Compound; Space group; Case; experiment; Functional; Result
Au3Cu4; Imm2; +2% biaxial strain in the (001) plane; -; DFT-PBEsol; "lattice constant a 2.824 Å; lattice constant b 3.543 Å; lattice constant c 19.59 Å; density 14.32 g/cm³; mean distance to the nearest neighbour 2.575 Å; shortest distance from Cu to its first shell of neighbours 2.450 Å"
potassium lanthanum hafnium oxide (KLaHf2O6); Amm2; pressurized to 2 GPa; -; DFT-PBEsol; "lattice constant a 8.195 Å; lattice constant b 5.724 Å; lattice constant c 5.742 Å; density 7.781 g/cm³; mean distance to the nearest neighbour 2.173 Å; shortest distance from O to its first shell of neighbours 2.025 Å"
C3MoSi2; Imm2; [100] axis strained uniaxially by -2.25%; -; DFT-PBE; "lattice constant a 2.984 Å; lattice constant b 9.672 Å; lattice constant c 4.665 Å; density 4.641 g/cm³; mean distance to the nearest neighbour 1.906 Å; shortest distance from Si to its first shell of neighbours 1.873 Å"
Mn-Fe-Pt-Ni compound MnFePtNi5; Immm; [001] axis strained uniaxially by -1%; -; DFT-PBEsol; "lattice constant a 5.083 Å; lattice constant b 5.083 Å; lattice constant c 7.068 Å; density 10.90 g/cm³; mean distance to the nearest neighbour 2.520 Å; shortest distance from Ni to its first shell of neighbours 2.520 Å"
hafnium cobalt germanide (HfCo6Ge6); P6/mmm; [11-20] axis strained uniaxially by +2%; -; DFT-PBEsol; "lattice constant a 4.988 Å; lattice constant c 7.655 Å; density 9.631 g/cm³; mean distance to the nearest neighbour 2.418 Å; shortest distance from Ge to its first shell of neighbours 2.384 Å; longest distance from Ge to its first shell of neighbours 2.631 Å"
hafnium platinum selenide (HfPtSe4); P2/m; ε_biax = -2.4% in the (100) plane; -; PBE+D3(BJ); "lattice constant a 6.022 Å; lattice constant b 3.651 Å; lattice constant c 5.952 Å; density 8.756 g/cm³; mean distance to the nearest neighbour 2.569 Å; shortest distance from Se to its first shell of neighbours 2.537 Å"
Ga3NP2; Cc; [010] axis strained uniaxially by -1.6%; -; DFT-PBE; "lattice constant a 6.373 Å; lattice constant b 10.84 Å; lattice constant c 6.327 Å; density 4.589 g/cm³; mean distance to the nearest neighbour 2.117 Å; shortest distance from P to its first shell of neighbours 2.339 Å"
yttrium gallium aluminum oxide (YGaAl2O6); R32; -; -; DFT-PBE; "lattice constant a 5.167 Å; lattice constant c 27.56 Å; density 4.825 g/cm³; mean distance to the nearest neighbour 1.957 Å; shortest distance from O to its first shell of neighbours 1.893 Å; longest distance from O to its first shell of neighbours 2.399 Å"
copper iron iodide (CuFeI4); Cm; ε_biax = -4.5% in the (001) plane; -; rev-vdW-DF2; "lattice constant a 6.762 Å; lattice constant b 3.684 Å; lattice constant c 13.64 Å; density 6.129 g/cm³; mean distance to the nearest neighbour 2.720 Å; shortest distance from I to its first shell of neighbours 2.692 Å"
ZrHfO4; P-4m2; +2% biaxial strain in the (001) plane; -; DFT-PBE; "lattice constant a 3.684 Å; lattice constant c 5.223 Å; density 7.817 g/cm³; mean distance to the nearest neighbour 2.095 Å; shortest distance from Zr to its first shell of neighbours 2.098 Å; longest distance from Zr to its first shell of neighbours 2.098 Å"
Ge2Sb2Se2Te3; Cm; ε_biax = +3% in the (001) plane; -; DFT-PBE; "lattice constant a 13.83 Å; lattice constant b 6.243 Å; lattice constant c 9.367 Å; density 5.272 g/cm³; mean distance to the nearest neighbour 2.710 Å; shortest distance from Ge to its first shell of neighbours 2.563 Å"
RbVCl3; P63/mmc; -; a = 7.051, c = 5.985 Å (diffraction); DFT-PBE; "lattice constant a 7.148 Å; lattice constant c 6.243 Å; density 2.918 g/cm³; mean distance to the nearest neighbour 2.708 Å"
TiMoN2; P-3m1; +1% biaxial strain in the (0001) plane; -; DFT-PBE; "lattice constant a 2.893 Å; lattice constant c 5.543 Å; density 7.103 g/cm³; mean distance to the nearest neighbour 2.155 Å; shortest distance from Ti to its first shell of neighbours 2.139 Å; longest distance from Ti to its first shell of neighbours 2.139 Å"
ordered Mn2Ga0.5Al0.5B2; Cmmm; ε_biax = -1% in the (010) plane; -; DFT-PBEsol; "lattice constant a 2.852 Å; lattice constant b 11.21 Å; lattice constant c 5.563 Å; density 6.714 g/cm³; mean distance to the nearest neighbour 1.994 Å; shortest distance from Mn to its first shell of neighbours 2.097 Å"
lead zirconium titanium oxide (Pb3ZrTi2O9); Cmm2; pressurized to 7.5 GPa; -; DFT-PBE; "lattice constant a 5.581 Å; lattice constant c 4.162 Å; density 8.137 g/cm³; mean distance to the nearest neighbour 2.024 Å; longest distance from Zr to its first shell of neighbours 2.078 Å; change in volume -9.443 %"
barium aluminum tantalate; P4/mmm; ε_biax = +1% in the (001) plane; -; DFT-PBEsol; "lattice constant a 4.042 Å; lattice constant c 7.945 Å; density 7.403 g/cm³; mean distance to the nearest neighbour 2.140 Å; shortest distance from Al to its first shell of neighbours 2.006 Å; longest distance from Al to its first shell of neighbours 2.021 Å"